Benchmark for K7Pt4(CN)16·6H2O (P-1)

### Volume
| source | value | notes |
|---|---|---|
| lab | 14.99 Å³/atom | diffraction |
| r2SCAN+rVV10 | 14.26 Å³/atom | calculated |